First-principles data

Compound & Space group & Theory & Atomic volume [Å³/atom] & experiment \\
\hline
Cs2Cu3InS4 & C222 & r²SCAN+rVV10 & 22.6 & - \\
MgNi6ZnN2 & Fm-3m & r2SCAN meta-GGA & 10.6 & - \\
NaVSb2 & P-6m2 & DFT (PBEsol) & 23.2 & - \\
NaCuTe & P4/nmm & r²SCAN+rVV10 & 22.1 & volume 22.73 Å³/atom (diffraction) \\